First-principles data

Calculations on Sn2Ge2Se3Te (P4/mmm) (at 2 GPa) with PBEsol yield a volume of 24.4 A^3/atom. With PBE, we obtain for Cs2AuInCl6 (Pmn21) (at 4 GPa) a volume of 27.1 A^3/atom. With r²SCAN, we obtain for Heusler MnPd2Ge (Fm-3m) a volume of 14.8 A^3/atom. Calculations on Mo$_{2}$WSi$_{6}$ (C222) (under uniaxial strain of -1.6% in the [001] direction) with PBEsol yield a volume of 13.1 A^3/atom. With PET-OMat-S (machine-learned potential), we obtain for NbTa$_{2}$C$_{3}$ (C2/m) a volume of 11.3 A^3/atom. With PET-OMAD-S (machine-learned potential), we obtain for PtNi3Si4 (R3) (at 12 GPa) a volume of 11.4 A^3/atom. Calculations on hexagonal sodium phosphide with RPBE yield a volume of 24.7 A^3/atom. Experimentally, it has a volume of 23.32 Å³/atom (165 K, diffraction). Calculations on NaFeO2 (C2/m) (+0.75% biaxial strain in the (001) plane) with PET-OMat-S (machine-learned potential) yield a volume of 11.1 A^3/atom. In the lab, unstrained NaFeO2 (Pna21) shows a volume of 13.60 Å³/atom (diffraction). Calculations on Al$_{2}$VTaSc$_{2}$As$_{2}$ (Pm) (at p = 1.5 GPa) with MACE-MPA-0 (machine-learned potential) yield a volume of 17.0 A^3/atom. Calculations on CPb$_{3}$ (P$\bar{4}$m2) with PET-MAD-S 1.6 (machine-learned potential) yield a volume of 27.7 A^3/atom. With PBEsol, we obtain for ordered Mg$_{0.5}$Zn$_{0.5}$SiO$_{3}$ (Cm) (ε$_{biax}$ = +0.5% in the (100) plane) a volume of 10.2 A^3/atom. Calculations on hcp Ag (P63/mmc) with SCC-DFTB (tight binding) yield a volume of 19.3 A^3/atom. When Ag (P63/mmc) is measured, the volume is 17.81 Å³/atom (diffraction). With LDA, we obtain for NbTiBa$_{2}$O$_{6}$ (P4/mmm) (ε$_{biax}$ = -2% in the (001) plane) a volume of 12.5 A^3/atom. With PBEsol, we obtain for AlCoZr$_{6}$Sb (P$\bar{6}$) a volume of 20.1 A^3/atom. With PBE+U, we obtain for CrMnP2O8 (P21/m) a volume of 11.6 A^3/atom. Calculations on Al$_{3}$RuTi$_{2}$ (I$\bar{4}$m2) (ε$_{biax}$ = +1.2% in the (001) plane) with PBE yield a volume of 16.0 A^3/atom. Calculations on scandia (Fdd2) with PBE+D3(BJ) yield a volume of 11.1 A^3/atom. In experiments on Sc2O3 (Ia-3), the volume is 11.80 Å³/atom (diffraction). With PET-OMat-S (machine-learned potential), we obtain for ZrTiSi2 (Pmn21) (-1% biaxial strain in the (010) plane) a volume of 16.2 A^3/atom. With MACE-MPA-0 (machine-learned potential), we obtain for L12 Ni3Mn (Pm-3m) (-1% biaxial strain in the (111) plane) a volume of 11.3 A^3/atom. In the lab, unstrained Ni3Mn (Pm-3m) shows a volume of 11.60 Å³/atom (diffraction). Calculations on ordered Sn$_{0.5}$Ge$_{0.5}$O$_{2}$ (Cmmm) with PBEsol+D3(BJ) yield a volume of 10.9 A^3/atom. Calculations on ordered SnS$_{1.5}$Se$_{0.5}$ (Cm) (ordered, space group Cm, 42% unlike pairs) with LDA yield a volume of 22.3 A^3/atom. With GFN1-xTB (tight binding), we obtain for wurtzite gallium phosphide (P6$_{3}$mc) (under uniaxial strain of +2.4% in the [11$\bar{2}$0] direction) a volume of 22.8 A^3/atom. When unstrained GaP (F-43m) is measured, the volume is 20.24 Å³/atom (diffraction). With PBEsol, we obtain for ordered Ba$_{0.5}$Sr$_{0.5}$TiO$_{3}$ (Cm) (ε$_{biax}$ = -1.6% in the (010) plane) a volume of 12.0 A^3/atom. With LDA, we obtain for 1T-titanium diselenide a volume of 19.7 A^3/atom. When it is measured, the volume is 21.80 Å³/atom (diffraction).